First-principles data

We ran r²SCAN+D4 on CdMgZnSSe₂ (Cc) and found that its volume is 24.4 Å³ per atom.

We ran DFT-LDA on BaCaAu₂Ag₂ (P3̄m1) (P = 2 GPa) and found that its volume is 22.9 Å³ per atom.

Measurements on Pd2Si (hexagonal, large cell, P-62m) find a density of 9.46 g/cm³. We ran r2SCAN meta-GGA on Pd₂Si (I4/mmm) and found that its lattice constant a is 4.044 Å, its lattice constant c is 5.615 Å, its density is 8.713 g/cm³, its mean distance to the nearest neighbour is 2.462 Å and its mean distance from Pd to its 10 nearest neighbours is 2.690 Å.

When AgAl₃ (Cmcm) is calculated with rMS-RPBEl, the calculated band gap is 0.00 eV.

We ran r2SCAN meta-GGA on Sc₂O₂Te (P3̄m1) and found that its lowest optical phonon at the zone centre (negative if imaginary) is 120.3 cm⁻¹.

We ran HSE06 hybrid DFT on MnCo₂Al₃ (P4/mmm) and found that its magnetic moment is 0.57 μB per atom.

When BaAs (P-6m2) is calculated with SG4, the formation energy is -0.99 eV per atom.

When SiGe (Pmma) is calculated with DFT (PBEsol), the energy relative to the zinc blende structure is -3.75 meV/atom.

We ran DFT (PBEsol) on ordered Sn₀.₅Ge₀.₅ (Imm2) (sheared by +1.12% between the [010] and [100] axes) (remark: without LO-TO splitting) and found that its highest zone-center phonon is 246 cm⁻¹.

When Co₄Ni₂AlIn₅ (I4/mmm) is calculated with DFT (PBEsol), the lowest optical phonon at the zone centre (negative if imaginary) is 89.88 cm⁻¹.

We ran DFT (PBEsol) on MgCd₄S₂Se₃ (Imm2) (remark: doubtful) and found that its mean electronic relative permittivity is 6.599 and its long-wavelength refractive index (mean over directions) is 2.569.

When Sc₃PtIn₂ (P4/mmm) is calculated with HSE06 hybrid DFT (remark: without LO-TO splitting), the highest zone-center phonon is 253 cm⁻¹.

We ran r²SCAN-L on Ca₂N₂F (C2/c) (under biaxial strain of -2% in the (001) plane) and found that its density of states within about 0.2 eV of the Fermi level is 0.294 states/eV per atom.

When HfMoS₃Te (P3m1) (ε_biax = +1.6% in the (0001) plane, all other strains zero) is calculated with r²SCAN+rVV10, the density of states within about 0.2 eV of the Fermi level is 0.319 states/eV per atom, the energy relative to the unstrained cell is 7.356 meV/atom and the mean in-plane stress, positive in tension is 3.276 GPa.

When MgAg₂Sn (P4/mmm) is calculated with r2SCAN meta-GGA (remark: doubtful), the mean Fermi velocity is 10.55 10⁵ m/s.

We ran DFT (PBEsol) on Zr6CdGa (Pm-3) and found that its volume is 20.6 Å³ per atom.

We ran optB86b-vdW on SrAlGaGe2 (I-4m2) and found that its calculated band gap is 0.00 eV.

When Rh4Ga3Ge (P4/mmm) is calculated with DFT (PBEsol), the lowest optical phonon at the zone centre (negative if imaginary) is 61.22 cm⁻¹.

We ran DFT-LDA on MgCdZn₂S₄ (P4̄2m) and found that its lowest optical phonon at the zone centre (negative if imaginary) is 65.67 cm⁻¹.

When Pb₂HfTiO₆ (R3) is calculated with HSE06 hybrid DFT, the calculated band gap is 3.42 eV.

When SrPtSn₂Si (I4mm) is calculated with r2SCAN meta-GGA, the bulk modulus is 78 GPa.

When Cs₂Li₂SSe (P4mm) is calculated with r2SCAN meta-GGA, the hole mass (harmonic mean over directions) is 1.179 m_e.

When CaLaS₂ (R3̄m) is calculated with DFT (PBEsol), the volume is 23.3 Å³ per atom.

When Ni₃SnN (Pm3̄m) is calculated with vdW-DF3-opt2, the density of states within about 0.2 eV of the Fermi level is 0.757 states/eV per atom.

As measured, Mo (Im-3m) has a volume of 15.57 Å³/atom (diffraction). When body-centered cubic Mo is calculated with WC, the volume is 15.5 Å³ per atom.

When SrGaB₂S₅O (P1) is calculated with r2SCAN meta-GGA, the mean distance from S to its nearest neighbour is 1.824 Å.

When CaRhNiSi2 (I-4m2) is calculated with DFT (PBEsol), the bulk modulus is 124 GPa.

We ran r2SCAN meta-GGA on LaB₂C₂ (I4/mcm) and found that its formation energy is -0.57 eV per atom.

When CsHgInBr6 (P312) is calculated with DFT (PBEsol), the lowest optical phonon at the zone centre (negative if imaginary) is 26.21 cm⁻¹, the mean electronic relative permittivity is 3.442 and the long-wavelength refractive index (mean over directions) is 1.855.

When MgZnZrTiN₄ (P2/m) is calculated with r2SCAN meta-GGA (remark: doubtful), the hole mass (harmonic mean over directions) is 0.758 m_e.

When CoS (P6₃/mmc) (at the lattice parameters of TaS) is calculated with DFT (PBEsol) (remark: without LO-TO splitting), the highest zone-center phonon is 142 cm⁻¹.

We ran PET-MAD-S 1.6+D3(BJ) (machine-learned potential) on ordered Ga₀.₅Al₀.₅Sb (Pmc2₁) and found that its elastic Debye temperature is 261.6 K.